Simulation summary

* Mn3CuAu2Sn2 (Amm2), -1% uniaxial strain along [100]: DFT (PBE) total magnetic moment per atom 1.3 Bohr magnetons per atom
* AgCuCr₂O₄ (C2/m), under +2.25% shear between [100] and [010]: DFT (PBEsol) total magnetic moment per atom 0.8 Bohr magnetons per atom
* WFe₂B₃ (Amm2): DFT (PBE) total magnetic moment per atom 0.5 Bohr magnetons per atom
* BaY₂Mn₂O₇ (I4/mmm): r2SCAN meta-GGA total magnetic moment per atom 0.7 Bohr magnetons per atom
* cubic SrRuO₃ (Pm-3m): HSEsol (remark: doubtful) total magnetic moment per atom 0.4 Bohr magnetons per atom [measured: SrRuO3 (orthorhombic distorted perovskite (GdFeO3 type), Pnma): saturation moment per atom = 0.28 μB (high-field magnetization)]
* RuFeAl₂ (P4/mmm): optB86b-vdW (remark: doubtful) total magnetic moment per atom 0.2 Bohr magnetons per atom
* Li₂FeO₂ (P-3m1): DFT (PBE) total magnetic moment per atom 0.8 Bohr magnetons per atom
* Co₃SeSi₂S (R3m): DFT (PBEsol) total magnetic moment per atom 0.0 Bohr magnetons per atom
* MnO (Pmc21): BLYP+U total magnetic moment per atom 0.0 Bohr magnetons per atom
* MnPdCoCu₅ (Pmm2): DFT (PBEsol) total magnetic moment per atom 0.6 Bohr magnetons per atom
* Gd₃CSb (Pm-3m): DFT (PBE) total magnetic moment per atom 4.3 Bohr magnetons per atom
* Rb₂IrF₆ (P-3m1): DFT (PBE) total magnetic moment per atom 0.1 Bohr magnetons per atom
* IrCo (R-3m), ε_biax = -0.8% in the (0001) plane: DFT (PBE) total magnetic moment per atom 0.0 Bohr magnetons per atom
* Ru2MnO6 (R-3m): PBE+U total magnetic moment per atom 0.2 Bohr magnetons per atom
* FeNiB₂ (I-4m2), ε_biax = -4.5% in the (110) plane: DFT (PBE) total magnetic moment per atom 0.2 Bohr magnetons per atom
* AsVSe₄ (P-6m2): PBE+D3(BJ) total magnetic moment per atom 0.2 Bohr magnetons per atom